Simulation summary

| formula | space group | system | lab value | functional | remark | valence band maximum below the vacuum level [eV] |
|---|---|---|---|---|---|---|
| ordered In0.5Ga0.5P (100) surface | Pmn2_1 | t_film = 4.0 Å | - | HSE06@PBE | - | 6.15 |
| BaCl2 | - | (10-10) film, about 14 Å thick, with F for the outermost Cl | - | PBE+D3(BJ) | - | 6.85 |
| KBiS2 | - | (11-20) film, about 10 Å thick, with Ag for the outermost K | - | WC | - | 5.28 |
| Cu2SnS3 (dicopper tin trisulfide) | Cc | (010)-oriented surface, t_film = 17.4 Å | Cu2SnS3 (Cc): ionisation energy = 5.18 eV (powder, photoemission yield spectroscopy) | HSEsol | - | 5.69 |
| ScInO3 (11-20) surface | R3c | t_film = 8.1 Å | - | DFT (r2SCAN) | - | 6.80 |
| SnGeO4 | I41md | (110) surface, 9.4 Å film | - | DFT-PBE | - | 7.94 |
| SnSSe | P2_1/m | two-dimensional structure, layer number N = 1 | - | r²SCAN+rVV10 | - | 6.49 |
| rock-salt scandium(III) nitride (001) surface | - | t_film = 13.5 Å | - | DFT-PBE | - | 3.58 |
| zinc-blende Si0.5Sn0.5 (110) surface | - | 8.6-Å-thick slab passivated with hydrogen | - | HSE06@PBE | - | 4.93 |
| BiSbTe3 | - | two-dimensional structure, biaxially strained in-plane by +3% | - | hybrid DFT (HSE06) | doubtful | 5.54 |
| ordered Hf0.5Ti0.5S3 | - | two-dimensional structure | - | DFT (r2SCAN) | doubtful | 5.76 |
| beta-disilver telluride (001) surface | P2_1/c | t_film = 15.2 Å | - | DFT (r2SCAN) | - | 4.17 |
| zinc-blende tin monocarbide (110) surface | - | 9.0-Å-thick slab passivated with hydrogen | - | DFT (r2SCAN) | - | 4.68 |
| ZrO2 | P42/nmc | (100) surface, 5.4 Å film | - | vdW-DF | - | 5.11 |
| LaZnSbO | - | (100) film, about 8 Å thick (on the ordered crystal's own axes) | - | DFT-PBEsol | - | 3.00 |
| ordered Ge0.5Si0.5O2 (110) surface | C222_1 | t_film = 10.2 Å | - | DFT-PBE | - | 8.33 |
| Al3PAs2 (100) surface | I-4m2 | t_film = 5.9 Å | - | DFT (r2SCAN) | - | 5.66 |
| MgCdCl4 | C2/m | sheet, 1 layer | - | r²SCAN+rVV10 | - | 8.29 |
| rock-salt strontium monotelluride (110) surface | Fm-3m | t_film = 4.7 Å | - | DFT-PBEsol | - | 4.64 |
| zinc-blende CdTe | F-43m | (110) surface, 6.9 Å film | ionisation energy = 5.78 eV ((110) face, photothreshold) | HSE06@PBE | - | 5.66 |
| ordered ZnS0.5Se0.5 (11-20) surface | P3m1 | t_film = 7.8 Å | - | DFT-PBEsol | - | 6.02 |
| B2O3 (boric oxide) | R-3c | two-dimensional structure, layer number N = 1 | - | DFT (LDA) | - | 7.41 |
| ilmenite-type LiNbO3 | R-3 | (0001) surface, 9.4 Å film | - | DFT-PBEsol | - | 6.75 |
| zinc-blende MgSe | F-43m | (110) surface, 8.4 Å film | - | PBEsol+D3 | - | 6.39 |